Computed values

formula  symmetry  system  theory  theoretical band gap Eg [eV]  observed
Pb3Sn2S2Se3  R-3m, rhombohedral  -  HSEsol  0.4  -
Li2AgSb(100) surface  Cmcm, orthorhombic  film 4.0 angstroms in thickness  PBE+D3(BJ)  0.2  -
ordered AlAs0.5P0.5  P-4m2, tetragonal  -  AM05  1.2  -
Rb4Au7Sn2  R-3m, rhombohedral  -  PBE+D3(BJ)  0.0  -
YSc2In2N5(110) surface  I4mm, tetragonal  film 9.4 angstroms in thickness  DFT-PBE  0.4  -
Ta6In5  P63/mmc, hexagonal  -  DFT-r2SCAN  0.0  -
SnIn  C2/m, monoclinic  -  PBEsol+SOC  0.0  SnIn (phase not stated): band gap 0 eV (a metal, no gap)
ordered Rb0.5Na0.5LiO(100) surface  Pmn21, orthorhombic  film 5.2 angstroms in thickness  SCAN  1.7  -
reidite (ZrSiO4)  I41/a  -  HSE06@PBE  6.3  ZrSiO4 (amorphous): band gap 6.0 eV
Ge2Bi2S5  Cm  -  HSE03  0.8  -
CdHgS2  -  (11-20) film, about 8 Å thick ({110} on the underlying cubic axes), with Se for the outermost S  HSE06@PBE  1.8  -
ZrSc3B2C4  Amm2  -  DFT-PBEsol  0.0  -
hexagonal WC  P-6m2  (11-20) surface, 7.3 Å film  DFT-PBE  0.0  bulk WC (P-6m2): band gap 0 eV (a metal, no gap)
ordered PbS0.5Se0.5  R-3m, rhombohedral  -  DFT-PBE  0.5  PbS0.5Se0.5 (alloy, Fm-3m): band gap 0.33 eV (300 K)
MgCd2O3  Cm, monoclinic  -  DFT-r2SCAN  0.9  -
Ag2In  R-3m, rhombohedral  -  PW91  0.0  -
In5P4As  I-4m2  (100) surface, 8.5 Å film  DFT-PBE  1.1  -
NiAg3  -  (111) surface slab, thickness ~9 Å, Pt replacing the outermost Ag atoms  LDA (VWN)  0.0  -
ordered CdS0.75Se0.25  P3m1, trigonal  -  DFT-PBE  0.7  -
ordered HfSi0.5Ge0.5Te4  Cm, monoclinic  -  r2SCANh  0.7  -
Fe2CoPt  Immm  (010) surface, 6.4 Å film  DFT-r2SCAN  0.0  -
Mo2SiGe  -  (100) film, about 10 Å thick, with V for the outermost Mo  DFT-PBE  0.0  -
CsCl-type IrAl(110) surface  -  film 8.4 angstroms in thickness  DFT (LDA)  0.0  -
ZrTiO4  Pmmm  -  HSE03  3.1  ZrTiO4 (alloy, Pbcn): band gap 3.65 eV (diffuse reflectance at room temperature)